Computed values

r²SCAN gives Hf4AlSiC2 [P-6m2] a formation energy of -0.83 eV/atom.
WC gives Cs2AuI [Cmcm] (remark: doubtful: it includes the strain energy of another functional's geometry) a formation energy of -0.92 eV/atom.
r²SCAN predicts that the barium strontium zirconium oxide BaSrZr₂O₆ [P-6m2, hexagonal] has a formation energy of -3.50 eV/atom.
HSE06 predicts that Ti₂CSn [R-3m, rhombohedral] has a formation energy of -0.78 eV/atom.
PBEsol predicts that intermetallic VNi [Pm-3m, cubic] has a formation energy of 0.02 eV/atom.
rSCAN predicts that the lithium aluminum oxide LiAlO₂ [R-3m, rhombohedral] (remark: doubtful: it includes the strain energy of another functional's geometry) has a formation energy of -2.80 eV/atom. As measured, LiAlO2 (P41212) has a formation enthalpy of -3.08 eV/atom (298 K, Kubaschewski's thermochemical tables).
WC gives CuTl₂SbS₄ [I-42m, tetragonal] a formation energy of -0.12 eV/atom.
HSE06 predicts that intermetallic TiCu₂Ir [Pmm2, orthorhombic] (remark: doubtful: it includes the strain energy of another functional's geometry) has a formation energy of -0.36 eV/atom.
HSE06 predicts that intermetallic MgZnSn [F-43m, cubic] (remark: doubtful: it includes the strain energy of another functional's geometry) has a formation energy of -0.10 eV/atom.
HSE06 gives the silver copper antimonide AgCuSb [F-43m, cubic] a formation energy of 0.01 eV/atom.
WC gives the magnesium vanadium oxide Mg₃VO₄ [P2/c, monoclinic] (remark: doubtful: it includes the strain energy of another functional's geometry) a formation energy of -2.50 eV/atom.
PBEsol gives Lu₃YSb₂Te₂ [Cm, monoclinic] a formation energy of -1.17 eV/atom.
optB88-vdW predicts that the zirconium aluminum carbide Zr₂AlC [R3m, rhombohedral] (remark: doubtful: it includes the strain energy of another functional's geometry) has a formation energy of -0.76 eV/atom.
r²SCAN gives intermetallic Sc₄Ir₃ [R-3m, rhombohedral] a formation energy of -1.01 eV/atom.
LDA gives intermetallic HfIrCu [Cmcm, orthorhombic] a formation energy of -0.64 eV/atom.
r²SCAN gives Sr₃SSe₂ [P-3m1, trigonal] a formation energy of -2.41 eV/atom.
r²SCAN gives In6BAs7 [R3m] a formation energy of -0.18 eV/atom.
HSE06 gives PtPbS [Pca21] (remark: doubtful: it includes the strain energy of another functional's geometry) a formation energy of -0.44 eV/atom.
r²SCAN gives intermetallic Sc₃Ru₂Cu [Cmmm, orthorhombic] a formation energy of -0.55 eV/atom.
LDA gives GaB₄N₄P [R3m, rhombohedral] (remark: doubtful: it includes the strain energy of another functional's geometry) a formation energy of -0.75 eV/atom.
r2SCAN+D3(BJ) gives LiNaClI [Cc, monoclinic] (remark: doubtful: it includes the strain energy of another functional's geometry) a formation energy of -1.81 eV/atom.
PBEsol predicts that half-Heusler SnPtZr has a formation energy of -1.06 eV/atom.
RPA@r2SCAN gives the strontium gold fluoride SrAuF₅ [P-1, triclinic] (remark: doubtful: it includes the strain energy of another functional's geometry) a formation energy of -2.32 eV/atom.
optB88-vdW gives the yttrium silver fluoride Y₂AgF₈ [C2/m, monoclinic] a formation energy of -3.55 eV/atom.
N12 gives the lead telluride Pb₃Te₄ [R-3m, rhombohedral] (remark: doubtful: it includes the strain energy of another functional's geometry) a formation energy of -0.15 eV/atom.
PET-OMat-S (machine-learned potential) predicts that the barium gallium germanide BaGa₂Ge₂ [I4/mmm, tetragonal] has a formation energy of -0.34 eV/atom.
SevenNet-0 (machine-learned potential) gives the nickel gallium germanide Ni₂Ga₂Ge [P-3m1, trigonal] a formation energy of -0.34 eV/atom.
PBEsol gives KB₂NbO₆ [R-3, rhombohedral] a formation energy of -2.53 eV/atom.
PET-MAD-S 1.6 (machine-learned potential) predicts that AgKAsCl₆ [C2, monoclinic] has a formation energy of -0.99 eV/atom.
r²SCAN predicts that NbWGeSi₃ [P4/mmm, tetragonal] has a formation energy of -0.29 eV/atom.
r²SCAN gives the magnesium mercury zinc selenide Mg₂HgZn₃Se₆ [P3m1, trigonal] a formation energy of -0.93 eV/atom.
rVV10 gives TiZr₂S₃H₃Br₃ [Cm, monoclinic] a formation energy of -1.26 eV/atom.